{"formula": "LuHBrI", "sg": "P6₃mc", "xc": "rVV10", "remark": "without LO-TO splitting", "highest zone-center phonon [cm-1]": 995}
{"formula": "Nb₂Ru", "sg": "I4/mmm", "xc": "r2SCAN meta-GGA", "resistivity times mean free path, ρλ (in the basal plane) [10⁻¹⁶ Ω m²]": 8.643}
{"formula": "LaMnSbO₆", "sg": "P312", "case": "biaxially strained by -3% in the (101̄0) plane", "xc": "PBEsol+DMFT", "largest lasting moment of a d shell in the paramagnet [μB]": 2.957, "largest instantaneous moment of a d shell [μB]": 3.156}
{"formula": "Al₃Cu₂", "sg": "I4/mmm", "case": "pressurized to 4 GPa", "xc": "MACE-MPA-0 (machine-learned potential)", "lowest optical phonon at the zone centre (negative if imaginary) [cm⁻¹]": 99.24}
{"formula": "delafossite ScCuO₂", "sg": "R3̄m", "case": "uniaxial [0001] strain of -2.4%", "xc": "GGA-PBEsol", "remark": "doubtful: two programs disagree under PBEsol", "lattice thermal conductivity along the c axis at 300 K [W/(m K)]": 8.706}
{"formula": "Zn₃CdAs₄P₄", "sg": "P1", "xc": "PET-MAD-S 1.6 (machine-learned potential)", "transverse speed of sound in a polycrystal [km/s]": 2.445, "elastic Debye temperature [K]": 292.7}
{"formula": "rock-salt SrO", "sg": "Fm3̄m", "xc": "r²SCAN+D4", "mean electronic relative permittivity": 3.520, "long-wavelength refractive index (mean over directions)": 1.876, "birefringence (extraordinary less ordinary index)": 0.000, "experiment": "electronic permittivity 3.46, refractive index 1.856 (rock-salt, at 656 nm)"}
{"formula": "ScAgSeTe", "sg": "R-3m", "xc": "HSE06 hybrid DFT", "remark": "doubtful", "electron effective mass [m_e]": 0.69}
{"formula": "LaCaAuAg", "sg": "F-43m", "xc": "MS0", "density of states within about 0.2 eV of the Fermi level [states/eV per atom]": 0.691, "mean Fermi velocity [10⁵ m/s]": 4.954}
{"formula": "K₂ZnSnBi₂", "sg": "P3m1", "xc": "HISS", "remark": "without LO-TO splitting", "highest zone-center phonon [cm-1]": 183}
{"formula": "Cd₂Ga₂O₅", "sg": "R3m", "xc": "r2SCAN meta-GGA", "calculated band gap [eV]": 0.44}
{"formula": "Fr₂MoOI₅", "sg": "I4mm", "xc": "HSE06 hybrid DFT", "remark": "not the ground state", "calculated band gap [eV]": 1.67}